{"formula": "thorium monosulfide", "sg": "P63/mmc, no. 194", "xc": "phonons alone in r2SCAN, at 300 K", "electronic mean free path ℓ at room temperature calculated with r²SCAN [nm]": 6.9}
{"formula": "tetragonal thallium monoselenide", "sg": "I4/mcm, no. 140", "experiment": "density = 8.15 g/cm³ (tetragonal)", "xc": "r²SCAN", "D_calc [g/cm³]": 8.01, "energy above the convex hull of competing phases [meV per atom]": -14, "atomization energy per atom [eV per atom]": 2.68}
{"formula": "YPd5Al2", "sg": "I4/mmm, no. 139", "xc": "r²SCAN", "heat of formation [eV per atom]": -1.0}
{"formula": "Rb3AgO", "sg": "P63/mmc", "case": "element: Ag", "xc": "r2SCAN, harmonic", "softest optical mode frequency at the Γ point (r2SCAN, negative for an unstable mode) [1/cm]": 22, "highest q = 0 phonon frequency from the analytic part of the r2SCAN dynamical matrix [1/cm]": 350, "ω_min at cell-doubling q-points (r2SCAN, negative if imaginary) [1/cm]": 6, "wavenumber of the largest imaginary mode at the r²SCAN level (written as negative, 0 if absent) [1/cm]": 0, "maximum phonon frequency (r2SCAN) [1/cm]": 350, "avg. phonon freq. (DFT, r2SCAN) [1/cm]": 101}
{"formula": "AlICl6", "sg": "P21, no. 4", "experiment": "volume = 28.75 Å³/atom (diffraction)", "xc": "r2SCAN+D4", "volume per atom [Å^3/atom]": 29}
{"formula": "RbPN2", "sg": "Cmce, no. 64", "xc": "r²SCAN", "energy above the convex hull of competing phases [meV per atom]": -42}
{"formula": "Hf2PdCu", "sg": "Fm-3m", "xc": "PBE", "D_calc [g/cm³]": 12.26, "energy above the convex hull of competing phases [meV per atom]": 87, "atomization energy per atom [eV per atom]": 5.35, "Fermi-level density of states [per eV per atom]": 1.06}
{"formula": "HgHfO3", "sg": "R-3c, no. 167", "xc": "r²SCAN", "D_calc [g/cm³]": 10.87, "atomization energy per atom [eV per atom]": 5.44}
{"formula": "SrSn2", "sg": "P63/mmc", "xc": "anisotropic Eliashberg theory in PBEsol", "superconducting transition temperature from anisotropic Eliashberg theory [K]": 0.6}
{"formula": "Cs2AgI5", "sg": "Pm, no. 6", "xc": "r2SCAN+rVV10", "computed EP at the smallest direct gap [eV]": 0.00}
{"formula": "Rb2LiNiH6", "sg": "P-3m1", "xc": "r²SCAN", "D_calc [g/cm³]": 2.83, "energy above the convex hull of competing phases [meV per atom]": 22, "atomization energy per atom [eV per atom]": 2.45, "Fermi-level density of states [per eV per atom]": 0.22}
{"formula": "sodium tetrafluoroborate", "sg": "I41/a, no. 88", "experiment": "NaBF4 (ferruccite, Cmcm): density = 2.511 g/cm³ (calculated from unit cell, X-ray density)", "xc": "r²SCAN", "D_calc [g/cm³]": 2.85, "atomization energy per atom [eV per atom]": 4.96}
{"formula": "BiPoI", "sg": "P-3m1", "xc": "HSE06", "computed bandgap energy [eV]": 1.0}
{"formula": "zinc-blende ZnSe", "experiment": "density = 5.263 g/cm³, cohesive energy = 2.58 eV per atom (printed per chemical bond, four bonds per atom pair)", "xc": "r²SCAN", "D_calc [g/cm³]": 5.27, "energy above the convex hull of competing phases [meV per atom]": -527, "atomization energy per atom [eV per atom]": 2.85}
{"formula": "CoMnF4", "sg": "P4/mmm, no. 123", "xc": "harmonic phonons (r2SCAN+U, with PBE+U's Born charges)", "r2SCAN+U frequency of the lowest zone-center optical mode (imaginary reported as negative) [1/cm]": 18, "ω_max(Γ) (r2SCAN+U, no LO-TO splitting) [1/cm]": 454, "min ωph(q) over cell-doubling q (r2SCAN+U, < 0 if imaginary) [1/cm]": -117, "largest imaginary phonon frequency (r2SCAN+U, reported as negative, 0 if none) [1/cm]": -117, "highest r2SCAN+U phonon frequency [1/cm]": 462}
{"formula": "PtGa4", "sg": "P4/mmm, no. 123", "xc": "r²SCAN", "heat of formation [eV per atom]": -0.3}
{"formula": "Ni2In3", "sg": "P-3m1, no. 164", "xc": "r²SCAN", "D_calc [g/cm³]": 8.72, "energy above the convex hull of competing phases [meV per atom]": -21, "atomization energy per atom [eV per atom]": 3.52, "Fermi-level density of states [per eV per atom]": 0.31}
{"formula": "niobium tetratelluride", "sg": "P4/mcc, no. 124", "case": "wavelength: 633, thickness: 10", "xc": "r2SCAN, from the optical spectrum", "intraband plasma energy ħω_p [eV]": 2.31}
{"formula": "Sn2TeI2", "sg": "R-3m", "xc": "r2SCAN, of the electrons alone, at long wavelengths", "double refraction": 0.917, "refraction index": 3.390}
{"formula": "LiPt2Be", "sg": "P4/mmm, no. 123", "xc": "r²SCAN", "D_calc [g/cm³]": 14.34, "energy above the convex hull of competing phases [meV per atom]": 34, "atomization energy per atom [eV per atom]": 4.89, "Fermi-level density of states [per eV per atom]": 0.23}
{"formula": "Ra3B2Se6", "sg": "R-3c, no. 167", "xc": "r2SCAN+rVV10", "computed EP at the smallest direct gap [eV]": 0.01}
{"formula": "corundum-type Mg4Nb2O9", "experiment": "volume = 10.79 Å³/atom (diffraction)", "xc": "r²SCAN", "volume per atom [Å^3/atom]": 11}
{"formula": "thallium triiodide", "sg": "C2/m, no. 12", "xc": "r2SCAN+rVV10", "volume per atom [Å^3/atom]": 42}
{"formula": "TlGaO2", "sg": "Ima2, no. 46", "xc": "r²SCAN", "me* [m0]": 0.53}
{"formula": "Li2ZnGe", "sg": "P63/mmc, no. 194", "xc": "phonons alone in r2SCAN, at 300 K", "electronic mean free path ℓ at room temperature calculated with r²SCAN [nm]": 19.0}
{"formula": "KAuF6", "sg": "R-3", "case": "temperature: 300", "xc": "r²SCAN", "lattice thermal conductivity along the most conductive direction at room temperature (BTE, r2SCAN) [W/(m·K)]": 0.67, "isotopically pure average lattice thermal conductivity at room temperature (r2SCAN, BTE) [W/(m·K)]": 0.62, "four-phonon scattering fraction for heat-carrying modes at room temperature from the Boltzmann transport equation with r2SCAN [%]": 29, "phonon MFP at 50% of cumulative κL at room temperature from the Boltzmann transport equation with r2SCAN [nm]": 3.5}
{"formula": "antimony(III) oxyfluoride", "sg": "P21, no. 4", "xc": "r2SCAN+rVV10", "D_calc [g/cm³]": 5.31, "atomization energy per atom [eV per atom]": 4.07}
{"formula": "Ga2Sb2Te5", "sg": "R3m, no. 160", "xc": "r2SCAN+rVV10", "D_calc [g/cm³]": 5.89, "atomization energy per atom [eV per atom]": 2.93}
{"formula": "Mg2Cu", "sg": "Pnma, no. 62", "case": "wavelength: 633, thickness: 10", "xc": "r²SCAN", "lowest plasma energy Ep over electric-field directions [eV]": 6.01, "power reflection coefficient at 633 nm [%]": 89, "localized surface plasmon resonance quality factor −ε1/ε2 at 633 nm": 2.79, "lightness in CIE L*a*b* colour space": 96, "a*": -1, "CIELAB yellow-blue coordinate b*": 2}
{"formula": "SrSiN2", "sg": "Cmce, no. 64", "xc": "r²SCAN", "magnetization M [μB per atom]": 0.0}
{"formula": "Zn2GaSbSe2", "sg": "P3m1, no. 156", "xc": "r2SCAN+rVV10", "D_calc [g/cm³]": 5.41, "energy above the convex hull of competing phases [meV per atom]": 56, "atomization energy per atom [eV per atom]": 3.00}
{"formula": "CuP4S3I", "sg": "P-1", "xc": "r2SCAN+rVV10", "heat of formation [eV per atom]": -0.2}